Compound  Space group  Theory  Result  experiment
Mg3MoN4  #5  DFT-r2SCAN  ΔE_f -0.89 eV/atom  -
(01-12) Ca2MnAl3 surface  #166  DFT-r2SCAN  surface formation energy 1.14 J m⁻²  -
NbCrPt5  #8  DFT-r2SCAN  ρ 17.34 g/cm^3; energy relative to the most stable decomposition products 51 meV atom⁻¹; cohesive energy E_c 6.01 eV/atom; DOS at E_F 0.61 per eV per atom  -
Ba2(AsO4)F  Pbcm  r2SCAN+rVV10  magnetization M 0.00 μB/atom  -
CrWO3  R-3  r2SCAN+U  shear modulus of elasticity 72 GPa; Young's modulus 195 GPa  -
CuAgC  P3  DFT-r2SCAN  energy relative to the most stable decomposition products 55 meV atom⁻¹  -
(11-22) Zr3Ti3Cr6Ge5Si surface  #189  DFT-r2SCAN  surface formation energy 1.85 J m⁻²  -
Ba2PtO2  #139  DFT-r2SCAN  shear modulus of elasticity 36 GPa; Young's modulus 93 GPa  -
Rh2PdPtIn2Sb2  P2/m  r2SCAN+rVV10  ΔE_f -0.52 eV/atom  -
Fe2ScO2F5  #14  r2SCAN+U  shear modulus of elasticity 35 GPa; Young's modulus 92 GPa  -
O'3-NaNiO2  C2/m  r2SCAN+U  ΔE_f -1.36 eV/atom  -
ZnNi2ZrO5  #14  r2SCAN+U  volume per atom 10.7 Å^3/atom  -
Pd2Ir2S5  #1  r2SCAN+rVV10  ρ 8.29 g/cm^3; energy relative to the most stable decomposition products 96 meV atom⁻¹; cohesive energy E_c 4.79 eV/atom; DOS at E_F 0.18 per eV per atom  -
BaMgZnP2  #62  DFT-r2SCAN  volume per atom 22.6 Å^3/atom  -
Ba3IrO5  #90  DFT-r2SCAN  ρ 6.92 g/cm^3; energy relative to the most stable decomposition products -3 meV atom⁻¹; cohesive energy E_c 5.34 eV/atom  -
MnIr3  R-3m  DFT-r2SCAN  ρ 18.77 g/cm^3; energy relative to the most stable decomposition products 78 meV atom⁻¹; cohesive energy E_c 6.32 eV/atom; DOS at E_F 0.77 per eV per atom  -
hexagonal Mn3Ge  P63/mmc  DFT-r2SCAN  B_0 70 GPa  bulk modulus = 65.9 GPa (hexagonal kagome, antiferromagnetic, single crystal, 300 K, resonant ultrasound spectroscopy)
Mn3Ni2N  #213  DFT-r2SCAN  shear modulus of elasticity 86 GPa; Young's modulus 217 GPa  -
Na2Cu3O4  #62  DFT-r2SCAN  volume per atom 12.1 Å^3/atom  -
CdBeSe2  #33  r2SCAN+rVV10  B_0 66 GPa  -
LaMn2N3  #71  DFT-r2SCAN  magnetization M 0.00 μB/atom  -
CrP2O7  #14  r2SCAN+U  saturation magnetization 0.19 T; lowest energy among non-FM spin configurations, referenced to FM 5 meV per magnetic atom  -
BiInO2  #194  r2SCAN+rVV10  ρ 8.90 g/cm^3; energy relative to the most stable decomposition products 59 meV atom⁻¹; cohesive energy E_c 4.14 eV/atom; DOS at E_F 0.13 per eV per atom  -
Si3PCl  #31  r2SCAN+rVV10  calculated E_g^dir 1.18 eV  -